Compound, Space group, Case, Method, Remark, Result, experiment
ordered Mg0.2Cd0.4Hg0.4S, R3m, under 6 GPa, DFT (r2SCAN), -, mean electron mass 0.13 electron masses, -
C12F8N4S2, C2/m, under 1.5 GPa, PBE0, -, theoretical smallest direct gap 2.084 eV, -
Lu2Te3, R-3m, -, PBE0, -, theoretical band gap 2.25 eV, -
Pt7In3, C2/m, uniaxially strained by +0.8% along [010], DFT (r2SCAN), -, "density of states within about 0.2 eV of the Fermi level 0.521 states/eV per atom; energy relative to the unstrained cell 0.396 meV/atom; uniaxial stress, positive in tension 0.956 GPa", -
Ga5Al2Sb7, I-4m2, "+2.4% [001] uniaxial strain, lateral dimensions fixed", DFT (r2SCAN), -, theoretical smallest direct gap 0.536 eV, -
delta-hafnium(III) nitride, -, -, DFT (LDA), -, density of states within about 0.2 eV of the Fermi level 0.294 states/eV per atom; mean Fermi velocity 11.18 10⁵ m/s; shear modulus (Hill average) 177.9 GPa; Young's modulus (Hill average) 447.9 GPa; elastic constant C11 691.8 GPa; elastic constant C12 118.8 GPa, "shear modulus = 202 GPa (cubic), Young's modulus = 420 GPa (ceramic, 298 K, 5% porosity), C11 = 679 GPa (295 K, neutron scattering), C12 = 119 GPa (295 K, neutron scattering)"
Cs2LiNF6, Fm-3m, at 6 GPa, DFT (PBEsol), -, mean electron mass 1.81 electron masses, -
V11Ni, Immm, -, PET-OMat-S (machine-learned potential), -, volume 13.2 Å³ per atom, -
ZrRh8, I4/mmm, -, PET-OMat-S (machine-learned potential), -, shear modulus (Hill average) 110.1 GPa; Young's modulus (Hill average) 283.3 GPa; elastic constant C11 390.6 GPa; elastic constant C12 101.7 GPa; elastic constant C13 171.6 GPa; elastic constant C33 318.5 GPa, -
perovskite MgGeO3, Pnma, -, AM05, doubtful, hole mass (harmonic mean over directions) 1.576 m_e, -
Ba2PbTe3, P-3m1, -, DFT (PBEsol), -, theoretical smallest direct gap 1.581 eV, -
Ca2AgAuAs2, Amm2, -, DFT (PBEsol), -, volume 21.8 Å³ per atom, -
Cs2AgAuS2, P-6m2, ordered P-6m2 structure with 50% unlike-atom pairs, DFT (r2SCAN), doubtful: it includes the strain energy of another functional's geometry, energy of formation -0.75 eV per atom, -
Ir12Co2Ru, I4/m, -, PET-OMat-S (machine-learned potential), -, volume 14.0 Å³ per atom, -
molybdenum mononitride, P63/mmc, uniaxially strained by +0.8% along [1-100], DFT (r2SCAN), -, lattice constant a 2.862 Å; lattice constant c 11.37 Å; density 9.102 g/cm³; mean distance to the nearest neighbour 2.156 Å; shortest distance from Mo to its first shell of neighbours 2.138 Å; longest distance from Mo to its first shell of neighbours 2.215 Å, unstrained MoN (hexagonal): density = 9.2 g/cm³ (298 K)
MgZn2Cl6, C2/m, -, r2SCAN+rVV10, -, shear modulus (Hill average) 14.06 GPa; Young's modulus (Hill average) 35.88 GPa; Poisson's ratio (Hill average) 0.276, -
SbAlBr6, C2/m, -, vdW-DF-C09, doubtful, hole mass (harmonic mean over directions) 2.002 m_e, -
Sc3Y2Ga2N7, R3m, +2.4% biaxial strain in the (0001) plane, EV93, -, mean electron mass 0.42 electron masses, -
SiF4, C2/c, -, PBEsol+D3(BJ), -, mean electron mass 0.63 electron masses, -
Ca3Y, Cmmm, under 2 GPa, PET-MAD-S 1.6 (machine-learned potential), -, volume 36.7 Å³ per atom, -
Ba3CoTa2O9, P-3m1, -, PET-OMat-S (machine-learned potential), -, volume 14.1 Å³ per atom, -
CsTlTaCl6, P3m1, -, r2SCAN-L, -, density of states within about 0.2 eV of the Fermi level 1.132 states/eV per atom, -
CaNi2Al, P4/mmm, -, DFT (PBEsol), -, bulk modulus 89 GPa, -
MgTi2B6, P6/mmm, -, GAM, -, energy of formation -0.54 eV per atom, -
MnPt5Ga4, P4/mmm, -, DFT (r2SCAN), without LO-TO splitting, top optical phonon 243 cm⁻¹, -
Pd3Ni3Ag2AuSn6, R3, +2% equibiaxial strain in (10-10), r2SCAN+SOC, -, density of states within about 0.4 eV of the Fermi level 0.340 states/eV per atom, -
PbB2S4, I422, in the unit cell of PbB2Se4, hybrid DFT (HSE06), doubtful, mean electron mass 0.59 electron masses, -
Sr3ZnO4, Amm2, -, GW (G0W0@r2SCAN), -, onset of strong absorption (10 per μm) 4.435 eV; reflectance at 589 nm 8.383 %; refractive index at 589 nm 1.815; extinction coefficient at 589 nm 0.000; refractive index at 193 nm 2.104; extinction coefficient at 193 nm 0.328, -
W2Ru7Pt, P3m1, -, SevenNet-0 (machine-learned potential), -, bulk modulus 292 GPa, -
C6H14AgN4O12, P-1, +2% equibiaxial strain in (001), r2SCAN+D3(BJ), "doubtful: the average over energy may be far from the value at the Fermi level itself, and can even change the other way", density of states within about 0.4 eV of the Fermi level 0.086 states/eV per atom, -
Ta3CoPd2Ge3, Amm2, -, MACE-MPA-0 (machine-learned potential), -, energy of formation -0.35 eV per atom, -
Ni5CoCu4Bi2, Cm, -, MACE-MPA-0 (machine-learned potential), -, volume 14.0 Å³ per atom, -